Computed values

Q: What does r²SCAN+rVV10 give for C (space group R-3m) (+3.6% [0001] uniaxial strain)?
A: The volume is 9 Å³/atom.
Experimentally, unstrained C (Fd-3m) has a volume of 5.67 Å³/atom (303 K, diffraction).

Q: What does DFT (PBEsol) give for La1 N1 O2 Sc2 (space group P-3m1)?
A: The elastic constant C33 is 317.2 GPa, the elastic constant C44 is 130.4 GPa, the Poisson's ratio (Hill average) is 0.210, the longitudinal speed of sound in a polycrystal is 7.554 km/s, the transverse speed of sound in a polycrystal is 4.575 km/s and the elastic Debye temperature is 647.8 K.

Q: What does hybrid DFT (HSE06) give for sodium lanthanum vanadium oxide (NaLaVO4) (space group P4/nmm) (-0.75% [001] uniaxial strain) (remark: not the ground state)?
A: The largest spin moment on one atom is 0.769 μB, the energy relative to the unstrained cell is 0.192 meV/atom and the uniaxial stress, positive in tension is -0.650 GPa.

Q: What does SevenNet-l3i5+D3(BJ) (machine-learned potential) give for S3 Se2 Te1 Zn6 (space group P3m1) (biaxially strained by +1.5% in the (0001) plane, cell otherwise fixed)?
A: The lowest optical phonon at the zone centre (negative if imaginary) is 24.03 cm⁻¹.

Q: What does PET-OMat-S (machine-learned potential) give for Ba2MgTeO6 (space group Fm-3m)?
A: The lowest optical phonon at the zone centre (negative if imaginary) is 118.0 cm⁻¹, the mean lattice thermal conductivity at 300 K is 5.415 W/(m K) and the mean lattice thermal conductivity at 300 K with a single isotope of each element is 5.455 W/(m K).

Q: What does PET-MAD-S 1.6+D3(BJ) (machine-learned potential) give for ordered MgSe0.5Te0.5 (space group R-3m)?
A: The volume is 23 Å³/atom.

Task: estimate the HISS result for O2 Se1 (space group P42/mbc) (-3% equibiaxial strain in (001)).
Answer: calculated smallest direct gap 6.021 eV

Q: What does PET-MAD-S 1.6 (machine-learned potential) give for CaMgZnAl intermetallic (space group F-43m) (at 4.5 GPa)?
A: The lowest optical phonon at the zone centre (negative if imaginary) is 120.6 cm⁻¹.

Q: What does DFT (PBEsol) give for sodium tantalum nitride (NaTaN2) (space group R-3m) (at 2.5 GPa)?
A: The calculated smallest direct gap is 1.870 eV.

Q: What does DFT (PBEsol) give for ScIn2AlN4 (space group Amm2)?
A: The static dielectric constant is 12.

Task: estimate the DFT (r2SCAN) result for bixbyite In2O3 (space group Ia-3).
Answer: volume 13 Å³/atom
Experiment gives it a volume of 12.94 Å³/atom (diffraction).

Q: What does DFT (r2SCAN) give for ottemannite (Sn2S3) (remark: without LO-TO splitting)?
A: The highest zone-center phonon frequency is 318 cm-1.

Task: estimate the DFT (PBEsol) result for ordered Ga2CS0.5Se0.5 (space group I-4) (keeping the Al4C2SSe lattice).
Answer: calculated band gap 1.3 eV

Task: estimate the DFT (r2SCAN) result for Ca3MgCu2 intermetallic (space group P4/mmm) (+0.5% equibiaxial strain in (100)).
Answer: lowest optical phonon at the zone centre (negative if imaginary) 69.40 cm⁻¹

Task: estimate the DFT (PBEsol) result for Ru2CuPtO8 (space group Immm) (-0.5% biaxial strain in the (100) plane).
Answer: density of states within about 0.4 eV of the Fermi level 0.632 states/eV per atom, energy relative to the unstrained cell 0.490 meV/atom and mean in-plane stress, positive in tension -1.554 GPa

Task: estimate the MS0 result for Ga1 Ge1 Na1 O4 (space group I-4).
Answer: hole mass (harmonic mean over directions) 2.701 m_e